Calculated properties

According to PET-OMat-S (machine-learned potential), trigonal CuAg$_3$Au$_3$In$_5$ in P3m1 has a bulk modulus of 62 GPa.
At the DFT (PBEsol) level, ZrNb2Mn3 in I4/mmm shows a net magnetic moment of 0.0 μB/atom.
At the r2SCANh level, rhombohedral PdPbF$_6$ in R$\bar{3}$m shows a volume of 13 Å³/atom.
According to DFT (PBEsol), VWB4 in Pmmm has a bulk modulus of 322 GPa.
According to MACE-MPA-0+D3(BJ) (machine-learned potential), Mg2Hg6S5Se3 in P3m1 (-1.2% biaxial strain in the (11-20) plane) has a volume of 26 Å³/atom.
According to SevenNet-l3i5 (machine-learned potential), trigonal HgGeTeO$_6$ in P312 has a volume of 13 Å³/atom.
According to hybrid DFT (HSE06), monoclinic CsK$_2$Ag$_3$C$_6$ in C2/m has a calculated smallest direct gap of 3.788 eV and a hole mass (harmonic mean over directions) of 1.022 m_e.
At the PBEsol+DMFT level, BaNi3Si in P4/nmm shows a calculated band gap of 0.0 eV.
According to DFT (PBEsol), orthorhombic MgCaSTe in Amm2 has a formation energy of -1.4 eV/atom.
At the rSCAN level, tetragonal K$_2$PtBr$_6$ in P4/mnc (remark: doubtful) shows a hole mass (harmonic mean over directions) of 1.200 m_e.
At the HISS level, 1:2 ordered perovskite Ba$_3$MgTa$_2$O$_9$ (external pressure of 9 GPa) shows a calculated smallest direct gap of 5.910 eV.
According to DFT (r2SCAN), hexagonal Zr$_6$ZnSb$_2$ in P$\bar{6}$2m (external pressure of 3 GPa) has a density of states within about 0.2 eV of the Fermi level of 0.528 states/eV per atom.
At the DFT (PBEsol) level, Hg3Zn2S2Te3 in Imm2 shows a bulk modulus of 52 GPa.
In the lab, TaAl3 (I4/mmm) shows a volume of 15.75 Å³/atom (293 K, diffraction). According to DFT (r2SCAN), D022 TaAl$_3$ has a volume of 16 Å³/atom.
At the DFT (PBEsol) level, La2Cr3Si in P63/mmc shows a density of states within about 0.4 eV of the Fermi level of 1.207 states/eV per atom, a shear modulus (Hill average) of 39.99 GPa, a Young's modulus (Hill average) of 98.24 GPa, an elastic constant C11 of 110.5 GPa, an elastic constant C12 of 51.36 GPa and an elastic constant C13 of 14.14 GPa.
According to DFT (r2SCAN), Hf4ZrRh in P4/mmm (+1% uniaxial strain along [001], other dimensions held) has a mean distance to the nearest neighbour of 2.970 Å, a shortest distance from Rh to its first shell of neighbours of 2.812 Å and a longest distance from Rh to its first shell of neighbours of 2.812 Å.